SevenNet-0 (machine-learned potential) predicts that MoCrO6 in P4mm, tetragonal (on the lattice of WMoO6) has a lowest optical phonon at the zone centre (negative if imaginary) of -382.3 cm⁻¹.
PBEsol predicts that SnTi2Pb3O9 in Pm, monoclinic (+2% biaxial strain in the (001) plane) has a lattice constant a of 5.827 Å, a lattice constant b of 4.038 Å, a lattice constant c of 8.783 Å, a density of 8.202 g/cm³, a mean distance to the nearest neighbour of 2.031 Å and a shortest distance from Ti to its first shell of neighbours of 1.777 Å.
LAK predicts that SnGeSi4 in P3m1, trigonal has a mean electron mass of 0.31 electron masses.
PBE gives Pd3Mn in Pm-3m, cubic (on the lattice of MnNi3) a bulk modulus of 553 GPa.
vdW-DF-C09 predicts that FeVRbO6 in Imma, orthorhombic (remark: doubtful: it includes the strain energy of another functional's geometry) has an energy of formation of -1.83 eV per atom.
PET-OMAD-S (machine-learned potential) gives ordered Ta0.5Nb0.5C in P-6m2, hexagonal a shear modulus (Hill average) of 77.90 GPa, a Young's modulus (Hill average) of 210.9 GPa, an elastic constant C11 of 316.8 GPa, an elastic constant C12 of 273.3 GPa, an elastic constant C13 of 86.57 GPa and an elastic constant C33 of 650.8 GPa.
PBEsol gives Ga4Mn in Im-3m, cubic an energy of formation of -0.21 eV per atom.
PBE gives YScN2 in P4/mmm, tetragonal (remark: without LO-TO splitting) a top optical phonon of 512 cm⁻¹.
MACE-MPA-0 (machine-learned potential) gives rock-salt InN in Fm-3m, cubic (remark: without LO-TO splitting) a top optical phonon of 212 cm⁻¹. When InN (F-43m) is measured, the highest zone-centre phonon is 457 cm⁻¹ (film, Raman scattering).
PBE gives NiCoO2 in R-3m, rhombohedral (-2.4% biaxial strain in the (11-20) plane) a density of states within about 0.2 eV of the Fermi level of 0.679 states/eV per atom, a mean Fermi velocity of 1.101 10⁵ m/s, a spin polarisation near the Fermi level of -99.95 %, a largest spin moment on one atom of 2.363 μB, an energy relative to the unstrained cell of 7.695 meV/atom and a mean in-plane stress, positive in tension of -4.993 GPa.
rigid-ion Morse (force field) predicts that MgZnSn2O6 in R3 has a shear modulus (Hill average) of 64.32 GPa, a Young's modulus (Hill average) of 168.7 GPa, an elastic constant C11 of 288.2 GPa, an elastic constant C12 of 115.1 GPa, an elastic constant C13 of 81.45 GPa and an elastic constant C33 of 228.0 GPa.
PBEsol gives PbSnHgS3 in I4mm an energy of formation of -0.34 eV per atom.